crystal	space group	system	method	remark	result	expt.
YSc2InN4	I4/mmm	-	PET-OMat-S (machine-learned potential)	-	V/N 13 A^3/atom	-
In3SbBi2	No. 25	+1% biaxial strain in the (001) plane	DFT-PBEsol	-	maximum first-shell bond length around antimony 3.037 Å	-
Sr2RuNbO6	I4/m	-1.5% biaxial strain in the (001) plane	DFT (LDA)	-	net magnetization 0.1 μ_B/atom	-
GeSb2Se4	No. 119	at 1 GPa	DFT (LDA)	-	V/N 25 A^3/atom	-
titanium orthosilicate (TiSiO4)	No. 65	+1.5% uniaxial strain along [001]	DFT-PBE	-	calculated VBM–CBM gap 1.0 eV	-
InAlSb2	R3m	at 0.5 GPa	DFT-PBE	-	wavenumber of the lowest-lying optical phonon at the Brillouin zone centre (negative if imaginary) 39.72 cm⁻¹	-
SnMgS2	No. 187	-	DFT (LDA)	doubtful: it includes the strain energy of another functional's geometry	formation enthalpy -0.7 eV per atom	-
PbSn4Te5	No. 139	+3% uniaxial strain along [100]	rSCAN	-	V/N 33 A^3/atom	-
HfTa2C3	I4/mmm	-	DFT-PBE	-	ρ0λ within the basal plane 9.561 10⁻¹⁶ Ω m²; product of resistivity and electron mean free path along the c direction 8.737 10⁻¹⁶ Ω m²; polycrystalline Poisson's ratio ν (Hill average) 0.211; polycrystalline P-wave velocity 6.491 km s⁻¹; isotropic aggregate VS 3.927 km s⁻¹; Debye temperature from elastic wave velocities 570.8 K	-
ordered BaCl0.4Br1.6	No. 85	-	DFT-PBEsol	without LO-TO splitting	highest optical phonon frequency at Γ 183 cm⁻¹	-
KAu3O2	P-3m1	-	MACE-MPA-0 (machine-learned potential)	doubtful: it relaxed to a cell whose proportions differ from the given one's by over 8%	formation enthalpy -0.4 eV per atom	-
Ba2HfS4	No. 139	-	DFT-PBE	-	lattice parameter a 4.964 Å; c 15.78 Å; D_calc 4.965 g/cm³; average nearest-neighbor distance 2.678 Å	a = 4.834, c = 15.842 Å (powder X-ray diffraction)
C54 TiSi2	Fddd	at 7.5 GPa	PET-OMat-S (machine-learned potential)	-	V/N 13 A^3/atom	TiSi2 (Fddd) at ambient pressure: volume = 14.14 Å³/atom (diffraction)
AgKTa2S6	No. 65	-	optB88-vdW	-	mean density of states in a window of roughly ±0.2 eV centred on EF 0.256 states/eV per atom	-
ScBP2	Amm2	-	PET-OMAD-S (machine-learned potential)	-	V/N 16 A^3/atom	-
Ge2BiSbTeSe4	Cm	-3.6% biaxial strain in the (100) plane	PET-OMat-S (machine-learned potential)	-	V/N 28 A^3/atom	-
paraelectric lithium metaniobate	-	-4.5% biaxial strain in the (0001) plane	revPBE	-	calculated smallest valence-to-conduction band gap at the same k-point 2.762 eV	unstrained LiNbO3 (R3c): smallest direct gap = 3.9 eV (single crystal, 298 K, direct transition)
VNbSe4	No. 51	-	DFT-PBE	-	formation enthalpy -0.4 eV per atom	-
ordered FeSe0.75Te0.25	No. 25	-1% biaxial strain in the (001) plane	DFT-PBEsol	doubtful	spin polarization around the Fermi energy -19.58 %	-
HfSnO4	No. 65	+2.4% uniaxial strain along [100]	PET-OMAD-S (machine-learned potential)	-	wavenumber of the lowest-lying optical phonon at the Brillouin zone centre (negative if imaginary) 80.65 cm⁻¹	-
ordered In0.75Ga0.25N	No. 186	-	DFT-PBE	-	V/N 15 A^3/atom	-
BiSb7	No. 160	-	r2SCAN+D3(BJ)	-	wavenumber of the lowest-lying optical phonon at the Brillouin zone centre (negative if imaginary) 41.35 cm⁻¹	-
PdAu4	No. 12	+3% biaxial strain in the (010) plane	DFT-PBEsol	doubtful: the k-mesh, or the interpolation on it, may be too coarse	mean density of states in a window of roughly ±0.2 eV centred on EF 0.336 states/eV per atom	-
ordered In0.5Ga0.5N	No. 8	-1.6% uniaxial strain along [100]	GLLB-SC	-	electron effective mass m* 0.09 m0	-